First-principles data

compound; symmetry; system; functional; remark; result; experiment
Co2RuTa; P4/mmm; -; SevenNet-l3i5 (machine-learned potential); without LO-TO splitting; top optical phonon 222 cm⁻¹; -
perovskite TaKO3; -; at 10 gigapascals; PET-OMat-S (machine-learned potential); -; volume 12.4 Å³ per atom; TaKO3 (Pm-3m) at ambient pressure: volume = 12.69 Å³/atom (298 K, diffraction)
AlCuHf2; Fm-3m; -; GGA-PBEsol; -; bulk modulus 130 GPa; -
HAlO2; Pmn2_1; -1.5% (001) biaxial strain; r2SCAN+rVV10; -; "energy relative to the unstrained cell 5.059 meV/atom; mean in-plane stress, positive in tension -7.353 GPa"; -
γ-CuTi-type AgTi; -; +3% biaxial strain in (001), no Poisson relaxation; revPBE; doubtful; "mean Fermi velocity 2.937 10⁵ m/s; energy relative to the unstrained cell 20.86 meV/atom"; -
Ba2N; R-3m; +2.4% biaxial strain in the (0001) plane, other dimensions held; GGA-PBEsol; -; calculated band gap 0.00 eV; unstrained Ba2N (R-3m): band gap = 0 eV (metallic, no gap)
trigonal BaSi2; -; -; GGA-PBEsol; -; "density 4.381 g/cm³; mean distance to the nearest neighbour 2.696 Å; lattice constant a 4.036 Å; lattice constant c 5.200 Å; mean distance from the Ba site to its 6 nearest neighbours 3.268 Å"; density = 4.26 g/cm³ (high-pressure form, EuGe2 type), a = 4.047, c = 5.33 Å (experimental value quoted from Evers)
HfSiC2; P-4m2; on the lattice of GeSiC2; revPBE; -; density of states within about 0.2 eV of the Fermi level 0.076 states/eV per atom; -
ordered CdTe0.25Se0.75; Cm; -; GGA-PBEsol; -; "transverse speed of sound in a polycrystal 1.580 km/s; elastic Debye temperature 171.2 K"; -
ZnKP; P-6m2; keeping the KZnAs lattice; AM05; -; mean electron mass 0.09 electron masses; -
B2PSb; R3m; -; GW (G₀W₀@PBE); -; calculated band gap 0.84 eV; -
Mg2SiO4; Fd-3m; +2.4% strain along [001], no Poisson relaxation; GGA-PBEsol; -; "energy relative to the unstrained cell 4.862 meV/atom; uniaxial stress, positive in tension 7.142 GPa"; -
hexagonal La2O3; -; +1.2% (0001) biaxial strain; GGA-PBEsol; -; "energy relative to the unstrained cell 3.125 meV/atom; mean in-plane stress, positive in tension 2.679 GPa"; -
Rh3LaB; Pm-3m; -; PET-OMAD-S (machine-learned potential); -; volume 15.2 Å³ per atom; volume = 15.27 Å³/atom (diffraction)
B11 AgZr; -; -; GGA-PBEsol; -; "lattice constant a 3.446 Å; lattice constant c 6.526 Å; density 8.532 g/cm³; mean distance to the nearest neighbour 2.878 Å; shortest distance from Zr to its first shell of neighbours 2.904 Å; longest distance from Zr to its first shell of neighbours 3.464 Å"; a = 3.471, c = 6.603 Å (B11)
CuAu-ordered GaP0.5As0.5; P-4m2; +0.75% (001) biaxial strain; PBE+D3; -; "energy relative to the unstrained cell 0.888 meV/atom; mean in-plane stress, positive in tension 0.874 GPa"; -